wurtzite SiC, ε_[1-100] = -1.6%, uniaxial | DFT (r2SCAN) | energy relative to the unstrained cell: 4.327 meV/atom | uniaxial stress, positive in tension: -8.348 GPa
tetragonal Ca2KRbP2 (space group No. 99) | DFT (PBEsol) | mean electron mass: 0.28 m_e
hexagonal La2O3 (space group P-3m1), -1% uniaxial strain along [1-100] | DFT (PBEsol) (remark: without LO-TO splitting) | top optical phonon: 439 cm-1; vs experimental value: unstrained La2O3 (P-3m1): highest zone-centre phonon 408 cm⁻¹ (single crystal, Raman spectroscopy)
CoNi2Ga (space group P4/mmm) | DFT (r2SCAN) | density of states within about 0.2 eV of the Fermi level: 0.586 states/eV per atom | mean Fermi velocity: 2.856 10⁵ m/s | spin polarisation near the Fermi level: -62.60 % | largest spin moment on one atom: 1.790 μB
MnIr2 (space group Cmmm) | vdW-DF-C09 | calculated band gap: 0.00 eV
trigonal Sn3SSe2Te3 (space group No. 156) | HSEsol+SOC | density of states within about 0.2 eV of the Fermi level: 0.327 states/eV per atom
trigonal CuSrLiF6 (space group No. 149), ε_[1-100] = +2.25%, uniaxial | DFT (PBEsol) | largest spin moment on one atom: 1.128 μB | energy relative to the unstrained cell: 1.073 meV/atom | uniaxial stress, positive in tension: 1.164 GPa
In2Al2P3As (space group P-4m2), -1.5% uniaxial strain along [110] | PET-MAD-S 1.6 (machine-learned potential) | energy relative to the unstrained cell: 1.001 meV/atom | uniaxial stress, positive in tension: -0.924 GPa